With M08-HX, we obtain for In3Al2AsSb4 (R3m) (at 1.5 GPa) a theoretical electronic band gap of 2.75 eV.
With DD-r2SCANH, we obtain for SbInS3 (P2_1/m) a theoretical electronic band gap of 1.39 eV.
Calculations on Be2Zn3CdSe2Te4 (C2) (+2% uniaxial strain along [100]) with PBEsol0 yield a theoretical electronic band gap of 2.65 eV.
With r2SCAN, we obtain for L12 Pt3Sn (Pm-3m) (-1% biaxial strain in the (001) plane) a theoretical electronic band gap of 0.00 eV.
With HSE06, we obtain for GdPdSb (F-43m) a theoretical electronic band gap of 0.26 eV.
Calculations on double perovskite Sr2AlTaO6 (Fm-3m) with r2SCANh yield a theoretical electronic band gap of 5.03 eV.
Calculations on In2Al3As4Sb (Cm) (on the lattice of In2Al3P4Sb) with HSE06 yield a theoretical electronic band gap of 1.72 eV.
With DD-r2SCANH, we obtain for HfSn3S8 (R-3m) (on the lattice of TiSn3S8) a theoretical electronic band gap of 1.84 eV.
With PBEsol, we obtain for ScNiF6 (R-3) a theoretical electronic band gap of 0.00 eV.
Calculations on Sc6AlGaN2 (Fm-3m) with r2SCAN yield a theoretical electronic band gap of 0.00 eV.
With HSE06, we obtain for InGa5P6 (P-4m2) a theoretical electronic band gap of 2.20 eV.
With r2SCANh, we obtain for OsSbS (P21/c) a theoretical electronic band gap of 1.86 eV. When it is measured, the band gap is 1.2 eV (powder, 300 K, handbook value).
With DD-r2SCANH, we obtain for AlGa3GeO8 (Cm) a theoretical electronic band gap of 6.16 eV.
With HSE03, we obtain for IrPt3Rh4 (R-3m) (at 1.5 GPa) a theoretical electronic band gap of 0.00 eV.
With PBEsol, we obtain for Cu3AsS4 (Pmn21) (+1% biaxial strain in the (100) plane, other dimensions held) a theoretical electronic band gap of 0.00 eV. In experiments on unstrained Cu3AsS4 (Pmn21), the band gap is 1.24 eV.
With vdW-DF3-opt1, we obtain for Al2Te5 (I4/m) a theoretical electronic band gap of 1.29 eV.
With HSE06, we obtain for Na2YSbO4 (P2/m) a theoretical electronic band gap of 2.11 eV.
With PBEsol, we obtain for Sn3S2BrCl (Cm) (on the lattice of Pb3S2BrCl) a theoretical electronic band gap of 0.73 eV.
Calculations on Rb2ScCl5 (P4/mmm) (on the lattice of Cs2ScCl5) with HSE06 yield a theoretical electronic band gap of 5.03 eV.
With B3PW91, we obtain for KAuP2 (Cm) a theoretical electronic band gap of 1.18 eV.
With r2SCAN, we obtain for Zn6Ag2B (Fm-3m) a theoretical electronic band gap of 0.00 eV.
Calculations on TaAgAl (P4/nmm) with optB86b-vdW yield a theoretical electronic band gap of 0.00 eV.
Calculations on HfTa2Cu (P4/mmm) with HSE06 yield a theoretical electronic band gap of 0.00 eV.
Calculations on Be2Zn4S2TeSe3 (C2) with HSE06 yield a theoretical electronic band gap of 2.77 eV.